Formula  Space group  System  Functional  Remark  Result  expt.
ThTeSeI2  C2/m  -  r²SCAN  -  highest hole effective mass in any crystal direction 5.11 mₑ; splitting between the top two valence bands at the VBM 0.27 eV; closest approach in energy of the next band to the lowest conduction band in the vicinity of the CBM 0.43 eV; closest approach in energy of the top valence band to the next lower band around the VBM 0.00 eV; avg. in-plane mh* from r2SCAN 3.63 mₑ  -
Tl3SbS4  I-43m  -  HSE06 with spin-orbit coupling  -  ΔEg (smallest vertical gap minus band gap, HSE06 with SOC) 0.03 eV; HSE06 band gap reduction due to spin-orbit coupling 0.36 eV  -
Na6HSe2F  Fm-3m  -  HSE  -  calculated Eg 4.16 eV  -
Li3Zn2SbO6  C2/m  -  HSE  -  calculated Eg^dir 4.72 eV  -
CaC2  Immm  -  r2SCAN+rVV10, for the best-conducting or the mean polarisation  -  threshold energy for interband transitions to give ε″ = 1 (most conductive or averaged polarisation) 1.34 eV; first plasmon energy Ep (best-conducting or mean polarisation) 1.66 eV  -
Nb2W  I4/mmm  -  GGA-PBEsol  -  formation energy from the elements -0.03 eV per atom  -
Li4ZnAs2  Pmn21  -  r2SCAN+rVV10  -  net magnetic moment μ 0.00 Bohr magnetons per atom  -
Cs2Te2  Pbam  -  r2SCAN+rVV10  -  mass density 4.94 g/cm^3; decomposition energy (negative if stable) -43 meV/atom; energy of cohesion 2.74 eV per atom  -
SrAg2As2  I4/mmm  -  r²SCAN  -  average volume per atom 22.2 Å^3/atom  -
CsNaLi3Cl5  Pmc21  -  r²SCAN  -  static k value 5.8  -
VSbO4  Pmn21  -  GGA-PBEsol  -  average volume per atom 16.8 Å^3/atom  -
CrN  P63/mmc  -  r²SCAN  -  average volume per atom 8.8 Å^3/atom  CrN (Fm-3m): volume = 8.92 Å³/atom (diffraction)
Ba2ZnTeO6  Fm-3m  -  r²SCAN  without LO-TO splitting  highest phonon wavenumber at q = 0 (without LO–TO splitting) 697 cm^-1  -
Sr3SnS4  Fmm2  -  r²SCAN  -  net magnetic moment μ 0.00 Bohr magnetons per atom  -
RbTiF5  P4/m  -  r2SCAN, of the electrons alone, at long wavelengths  -  refractive index 1.467; Δn 0.009  -
Ca5Ru2Ge  I4/mcm  -  r²SCAN  -  mass density 3.74 g/cm^3; decomposition energy (negative if stable) 154 meV/atom; energy of cohesion 3.48 eV per atom; Fermi-level density of states 0.51 per eV per atom  -
Li3NdBi2  P-3m1  -  PBEsol, fully quasi-harmonic  -  mean linear thermal expansion coefficient at 300 K (full QHA, PBEsol) 23.4 10⁻⁶/K  -
NaSbB6O12  P-3  -  r2SCAN, of the electrons alone, at long wavelengths  -  Δn 0.165; refractive index 1.526  -
SnTe  R-3m  -  r2SCAN+rVV10  -  formation energy from the elements -0.26 eV per atom  SnTe (Fm-3m): formation enthalpy = -61.3 kJ/mol (298 K)
KCuTe2  P4/nmm  wavelength: 520, thickness: 10  r2SCAN, for the best-conducting or the mean polarisation  -  first plasmon energy Ep (best-conducting or mean polarisation) 2.88 eV  -
BiSI  Pnma  -  r2SCAN+rVV10  -  calculated Kane energy at the minimum direct band gap 0.63 eV; calculated energy of the absorption threshold above the fundamental gap 0.22 eV  -
černýite (Cu2CdSnS4)  -  -  r²SCAN  -  net magnetic moment μ 0.00 Bohr magnetons per atom  -
Pb(SCN)Cl  P-1  -  r²SCAN  without LO-TO splitting  highest phonon wavenumber at q = 0 (without LO–TO splitting) 2051 cm^-1  -
Mg2Os(CN)6  P-31m  -  r2SCAN+rVV10  -  net magnetic moment μ 0.00 Bohr magnetons per atom  -
CuHgTaTe4  I-4  -  HSE06 with spin-orbit coupling  -  HSE06 band gap reduction due to spin-orbit coupling 0.13 eV  -
LaGaAl  P-6m2  -  GGA-PBEsol  -  lowest principal resistivity ρ_min at 300 K (phonon scattering only) 35.88 micro-ohm cm; maximum-to-minimum directional resistivity ratio 2.29; resistivity of a square wire of width 8 nm at 300 K 51.8 micro-ohm cm  -
Hf3Nb2Ga3H  P63/mcm  -  a learned potential, Reuss's bound at 300 K, on a structure that the potential relaxed and DFT didn't  -  Reuss bulk modulus at 300 K from a machine-learning interatomic potential 144.2 GPa  -
Rb4Sr2Sb2O  I4/mmm  -  r2SCAN+rVV10  without LO-TO splitting  highest phonon wavenumber at q = 0 (without LO–TO splitting) 351 cm^-1  -
CoTeCl  C2/m  -  derived from perturbation theory for the dielectric response (r2SCAN)  -  nγ − nβ 0.284  -
YPt2Cd  Fm-3m  -  r²SCAN  -  net magnetic moment μ 0.00 Bohr magnetons per atom  -
DyTaOs2  Fm-3m  -  PBEsol, Reuss's bound at 300 K  -  PBEsol Reuss bulk modulus KR at 300 K 220 GPa  -
SrH2  I4/mmm  temperature: 300, doping: 20  a relaxation time of 10 fs in r2SCAN with spin-orbit coupling  -  peak thermoelectric power factor (PF) for electrons at 300 K with a constant relaxation time of 10 fs 21.2 μW/(cm K²); (S²σ)_max for hole doping (CRTA, τ = 10 fs, T = 300 K) 3.2 μW/(cm K²)  -